Calculated properties

crystal & symmetry & case & method & remark & bulk elastic modulus [GPa] & experimental value \\
\hline
rock-salt GaAs & Fm-3m & on the lattice of GaP & HSEsol+SOC & - & 151 & unstrained GaAs (F-43m): bulk modulus 74.7 GPa \\
intermetallic PtCo₃Ni & R3m & - & DFT-PBEsol & - & 241 & - \\
ordered ZnS₀.₇₅Se₀.₂₅ & P4̄m2 & - & Stillinger-Weber (force field) & - & 82 & - \\
C₆H₉InF₃NO & P2₁/c & - & SevenNet-l3i5+D3(BJ) (machine-learned potential) & doubtful: the cell is unstable against strain in DFT & 17 & - \\
AsNO & I2₁2₁2₁ & - & DFT (LDA) & - & 44 & - \\
intermetallic Nb₇Ni & I4/mmm & - & MACE-MPA-0 (machine-learned potential) & - & 188 & - \\
IrGe & F-43m & - & MACE-MPA-0 (machine-learned potential) & - & 141 & - \\
TiAlRu & Pmma & - & DFT-PBEsol & - & 151 & - \\
intermetallic Co₄CuAl₃ & P4mm & - & PET-OMat-S (machine-learned potential) & - & 146 & - \\
ordered AlAs₀.₂₅Sb₀.₇₅ & Pc & - & PET-OMat-S+D3(BJ) (machine-learned potential) & - & 58 & - \\
nickel rhodium fluoride (NiRhF₆) & P3̄ & - & PET-OMat-S (machine-learned potential) & - & 36 & - \\
rubidium tin antimonide (Rb₂SnSb₂) & Ibam & - & DFT (r2SCAN) & - & 15 & - \\
intermetallic RhRu₆Pt & P6̄m2 & - & DFT (r2SCAN) & - & 326 & - \\
rock-salt RbCl & Fm-3m & - & SevenNet-0 (machine-learned potential) & - & 12 & bulk modulus 16.3 GPa (295 K, average of room-temperature measurements in Landolt-Börnstein) \\
yttrium chromium carbide (YCr₄C₄) & I4/m & - & SevenNet-0 (machine-learned potential) & - & 166 & - \\
lead zinc sulfide (PbZnS₂) & P4/mmm & - & SOGGA & - & 71 & - \\